First-principles data

Zr3Fe2Au (space group P4/mmm), (101) surface, 5.9 Å film by HSE06 (remark: doubtful) => largest spin moment on one atom 2.561 μB
L12 CrPt3 (space group Pm-3m, no. 221), Mg dopant on a Cr site (Mg_Cr), substitution level 1/8 by HSE06 => largest spin moment on one atom 3.451 μB
CaV2O5 (space group P2_1/m, no. 11) by BLYP => largest spin moment on one atom 0.906 μB
Ba2CuGe2O7 (space group P-421m) by r2SCAN => largest spin moment on one atom 0.694 μB
MgV2O4 (space group I4_1/amd, no. 141) by r2SCAN+D3(BJ)-ATM => largest spin moment on one atom 1.562 μB; vs experiment: ordered moment = 0.7 μB (for V, neutron diffraction)
MnBiO4 (space group I4_1/amd, no. 141), (110) slab, film thickness 7.7 Å by HSE06 => largest spin moment on one atom 2.618 μB
HfFe2Ge (space group Fm-3m), (110) surface, 4.2 Å film by r2SCAN => largest spin moment on one atom 2.506 μB
Ca2MnBr6 (space group P-31m) by r2SCAN+rVV10 => largest spin moment on one atom 4.622 μB
chromium selenide bromide (space group Pmmn, no. 59), two-dimensional structure, number of layers: 2 by HSE06 => largest spin moment on one atom 3.143 μB
LaCrS3 (space group Pnma), (001) surface, 19.4 Å film by optB88-vdW => largest spin moment on one atom 3.055 μB
hexagonal uranous-uranic oxide by r2SCAN => largest spin moment on one atom 0.593 μB
Ca3N2 (space group C2/m), C substituting for N (site 2 of 3), 1 in 12 by PBEsol (remark: doubtful: two programs disagree under PBEsol) => largest spin moment on one atom 0.600 μB
MgSc2Co (space group P4/mmm, no. 123) by r2SCAN+rVV10 => largest spin moment on one atom 1.435 μB
Pt6Ni5Si (space group Cmmm, no. 65), (010) slab, film thickness 17.3 Å by r2SCAN => largest spin moment on one atom 1.090 μB
skippenite (Bi2Se2Te) (space group R-3m, no. 166), Ru dopant on a Bi site (Ru_Bi), substitution level 1/14 by r2SCAN+rVV10 (remark: doubtful) => largest spin moment on one atom 0.559 μB
IrAu5 (space group P-1, no. 2) by PBEsol (remark: doubtful) => largest spin moment on one atom 0.141 μB
Ba2RuO2Se2 (space group C2/m, no. 12) by optPBE-vdW => largest spin moment on one atom 1.397 μB
scheelite-type LuVO4 (space group I41/a), C substituting for O, 1 in 16 by PBEsol (remark: doubtful: differences from other cells or methods may come from unequal k-meshes, smearings or other settings) => largest spin moment on one atom 0.797 μB
chromium thiochloride (space group Pmmn, no. 59) by HSE12 => largest spin moment on one atom 2.958 μB
Sr3CaIrO6 (space group R-3c, no. 167) by vdW-DF-cx => largest spin moment on one atom 0.556 μB
Mn4Fe2PtNi3 (space group P4mm, no. 99), (110) slab, film thickness 8.1 Å by PBEsol (remark: doubtful) => largest spin moment on one atom 3.708 μB
Ba5Sb4 (space group P21/c), S substituting for Sb (7-fold site), 1 in 16 by r2SCAN+rVV10 (remark: doubtful: differences from other cells or methods may come from unequal k-meshes, smearings or other settings) => largest spin moment on one atom 0.196 μB
MnB2TiO6 (space group R-3) by LDA => largest spin moment on one atom 4.417 μB
Cu3Nb2O8 (space group P-1), (010) surface, 4.8 Å film by PBEsol (remark: not the ground state) => largest spin moment on one atom 0.594 μB
BaNd2CoO5 (space group Immm, no. 71) by HSE06 => largest spin moment on one atom 2.816 μB; vs experiment: ordered moment = 3.08 μB (for Co, 1.5 K, neutron powder diffraction)
Fe2HfF8 (space group I-42m, no. 121), (110) slab, film thickness 7.0 Å by PBEsol+U => largest spin moment on one atom 3.775 μB
Li3SbNi2O6 (space group C2/m, no. 12), (010) slab, film thickness 13.4 Å by r2SCAN+rVV10 => largest spin moment on one atom 1.664 μB
LiVTiSe4 (space group Cm), (010) surface, 8.7 Å film by HSE06 (remark: doubtful) => largest spin moment on one atom 2.240 μB
KGdS2 (space group R-3m, no. 166) by DD-RSH-CAM => largest spin moment on one atom 7.055 μB
PdNiF6 (space group R-3), (10-10) surface, 5.7 Å film by r2SCAN => largest spin moment on one atom 1.794 μB
K6Na6Pt6SbTe11 (space group Cm, no. 8) by r2SCAN => largest spin moment on one atom 0.248 μB
CdVO3 (space group Pnma, no. 62) by r2SCAN => largest spin moment on one atom 0.785 μB